Within r2SCAN+D3(BJ), neutral S_Se (site 1 of 2) in Mo3VS6Se2 (space group P3m1) (cell size N_atoms = 36) is found to have a mean outward displacement of first-shell atoms from the defect site of -0.037 Å and a maximum host-atom displacement of 0.040 Å. Within LAK, neutral V_C in Si3C (space group P-3m1) (cell size N_atoms = 32) is found to have an average DOS within approximately ±0.4 eV of the Fermi level of 0.139 states/eV per atom. Within vdW-DF3-opt1, Ga_Cd in BeCd3Se4 (space group P-43m) (1 out of 12) is found to have an energy of substitution of 0.93 eV. ruthenium(IV) oxide (space group Pa-3) was studied in HLE17, where its average DOS within approximately ±0.4 eV of the Fermi level equals 0.559 states/eV per atom. Within r2SCAN, neutral V_Mg in MgRuAs (space group P4/nmm) (cell size N_atoms = 24) is found to have an average DOS within approximately ±0.4 eV of the Fermi level of 0.389 states/eV per atom. Sr6AlInO2 (space group Fm-3m) was studied in r2SCAN, where its theoretical density equals 4.156 g cm⁻³, its average nearest-neighbor distance ⟨dNN⟩ equals 2.810 Å, its unit cell dimension a equals 10.38 Å, its mean nearest-neighbour (NN) distance of indium for a coordination number of 12 equals 3.670 Å and its mean nearest-neighbour (NN) distance of aluminum for a coordination number of 12 equals 3.670 Å. The (110) surface of CsRbTe3 (space group Cmc21) (20.5 Å slab) was studied in AM05, where its ionization energy equals 3.67 eV. Within vdW-DF3-opt1, Cd4Hg3Te7 (space group C2) is found to have a calculated energy separation between the highest filled and lowest empty states of 0.000 eV. Within r2SCAN, YbIr2 (space group Fd-3m) is found to have a unit cell dimension a of 7.471 Å. Experiment gives YbIr2 (Fd-3m) a = 7.477 Å (powder X-ray diffraction). HfTiPd4 (space group Cmmm) was studied in MACE-MPA-0 (machine-learned potential), where its bulk elastic modulus equals 146 GPa. The (100) surface of Y2AuSi2 (space group P4/mbm) (13.6 Å slab) was studied in r2SCAN+rVV10 (remark: doubtful: it includes the strain energy of another functional's geometry), where its E_surf equals 1.52 J m-2. The (11-20) surface of LaAuAsH (space group P3m1) (10.8 Å slab) was studied in HSE06, where its EA equals 3.85 eV. The (100) surface of BaSrMg2Bi4 (space group I4mm) (11.6 Å slab) was studied in PBEsol, where its calculated Eg equals 0.00 eV. Na_Ca in Ca2Ir3O8 (space group R-3m) (1 out of 4) was studied in PBEsol, where its energy of substitution equals 3.36 eV. Within PBEsol, the (110) surface of Mg2Cr2O7 (space group C2/m) (9.9 Å slab) is found to have an E_surf of 0.63 J m-2. Within PBEsol, Ir4Pt2Al3Co3 (space group I4/mmm) is found to have a net spin moment of 0.38 μ_B/atom. Within MS1, neutral V_O (next to 1 Hf and 2 Ti) in hafnium titanate (space group Pnc2) (24-atom supercell, referenced to the pure elements) (remark: doubtful: it includes the strain energy of another functional's geometry) is found to have a defect formation enthalpy ΔHf of 6.22 eV. Within PBEsol, TiNbMoZn (space group P4mm) is found to have an average volume per atom of 15.6 Å^3/atom. YNbN2 (space group Pnma) was studied in PBEsol, where its average DOS within approximately ±0.4 eV of the Fermi level equals 0.289 states/eV per atom. The (110) surface of ScAuAg (space group I4mm) (7.4 Å slab) was studied in r2SCAN, where its E_surf equals 1.22 J m-2. The (110) surface of Sr2Ir (space group Fm-3m) (10.1 Å slab) was studied in r2SCAN, where its vacuum work function equals 2.90 eV. Cu_Ir in La2IrGe3 (space group P6/mmm) (1 out of 4) was studied in PBEsol, where its average DOS within approximately ±0.4 eV of the Fermi level equals 0.458 states/eV per atom. A (10-10) film of CoSn (≈10 Å thick, Sn → Si substitution at the outermost Sn sites) was studied in vdW-DF-C09, where its vacuum work function equals 4.79 eV. Within N12-SX, InAlAsSb (space group Pmn21) is found to have a calculated Eg of 1.17 eV.